Calculated properties

## Zr2Ni3Si [P63/mmc]
PBE results
V/N: 14.2 Å³/atom

## brookite titanium dioxide [Pbca, #61], -4.5% biaxial strain parallel to (001)
GFN1-xTB (tight binding) results
V/N: 9.1 Å³/atom
experiment: unstrained TiO2 (Pbca): volume 10.72 Å³/atom (diffraction)

## MnSnO3 [R3c]
rigid-ion Morse (force field) results
remark: not the ground state
V/N: 11.8 Å³/atom
experiment: MnSnO3 (R-3): volume 12.02 Å³/atom (diffraction)

## Ga6SbAs5 [P3m1, #156]
GFN1-xTB (tight binding) results
V/N: 24.9 Å³/atom

## Sr2TiMoO6 [P4/mmm]
PBEsol results
V/N: 12.0 Å³/atom

## K3LaCl6 [Fm-3m, #225]
r²SCAN results
V/N: 36.9 Å³/atom

## Ga3V3N8 [P-6, #174], +3% strain applied along the [0001] axis
PBEsol results
V/N: 13.0 Å³/atom

## CePdGa6 [P4/mmm]
MS2 results
V/N: 18.2 Å³/atom

## PbTi2SnO6 [P4/mmm, #123], 4.5 GPa
r²SCAN results
V/N: 11.8 Å³/atom

## sodium chloride, 4 GPa
PET-OMat-S (machine-learned potential) results
V/N: 20.3 Å³/atom
experiment: NaCl (Fm-3m) at ambient pressure: volume 22.43 Å³/atom (diffraction)

## Zr2TiWSi4 [Pmm2, #25]
LDA results
V/N: 15.9 Å³/atom

## CuZnAs [F-43m, #216]
PBE results
V/N: 17.5 Å³/atom

## LaAgO2 [R-3m, #166], 10 GPa
r²SCAN results
V/N: 17.9 Å³/atom

## SrCaSTe [R3m]
MACE-MPA-0 (machine-learned potential) results
V/N: 30.2 Å³/atom

## W4S3Se2Te3 [Pm, #6], +3% biaxial strain parallel to (001)
optB88-vdW results
V/N: 24.4 Å³/atom

## InGaS2 [P-6m2], -0.75% uniaxial strain along [1-100]
PET-OMAD-S+D3(BJ) (machine-learned potential) results
V/N: 22.3 Å³/atom

## CoGaF5 [Cmcm, #63]
PBE+U results
V/N: 13.0 Å³/atom

## YSc4N5 [C2/m, #12], +2% biaxial strain parallel to (001)
PBEsol results
V/N: 12.1 Å³/atom

## Ba2ZrRuO6 [P4/mmm]
r²SCAN results
V/N: 13.9 Å³/atom

## gallium phosphate [I-4, #82], +3.6% strain applied along the [110] axis
MACE-MPA-0 (machine-learned potential) results
V/N: 16.4 Å³/atom
experiment: unstrained GaPO4 (P3121): volume 12.60 Å³/atom (173 K, diffraction)

## ZrSn3S8 [R-3m, #166], -0.8% strain applied along the [0001] axis
PET-OMat-S (machine-learned potential) results
V/N: 24.2 Å³/atom

## LiCu2CrF7 [C2/c]
PBE+U results
V/N: 12.5 Å³/atom

## NaLaZr2O6 [I-42m, #121]
SevenNet-0 (machine-learned potential) results
V/N: 14.0 Å³/atom

## Sr2IrSnO6 [P4/mmm, #123]
PBE results
V/N: 13.5 Å³/atom

## CdV2P4O14 [P-1, #2]
PBEsol+U results
V/N: 11.8 Å³/atom
experiment: volume 11.79 Å³/atom (diffraction)

## Pb3SnHf2O9 [P4/mmm]
MACE-MPA-0 (machine-learned potential) results
V/N: 14.2 Å³/atom

## Sr2OI2 [Ibam, #72], -0.5% biaxial strain parallel to (100)
PBE results
V/N: 33.0 Å³/atom
experiment: unstrained Sr2OI2 (Ibam): volume 31.09 Å³/atom (173 K, diffraction)

## GeSi2O6 [C2], +1% biaxial strain in the (001) plane
PET-OMat-S (machine-learned potential) results
V/N: 13.9 Å³/atom

## α-PbO2-type tin dioxide [Pbcn, #60]
PET-OMAD-S (machine-learned potential) results
V/N: 11.9 Å³/atom
experiment: SnO2 (P42/mnm): volume 11.91 Å³/atom (diffraction)

## InGaAl4As6 [C222, #21], +2.4% biaxial strain parallel to (001)
PBEsol results
V/N: 24.3 Å³/atom

## SnSi4CGe4 [R3m]
PET-MAD-S 1.6 (machine-learned potential) results
V/N: 20.4 Å³/atom

## α-titanium [P63/mmc, #194]
vdW-DF2 results
V/N: 18.1 Å³/atom
experiment: volume 17.66 Å³/atom (diffraction)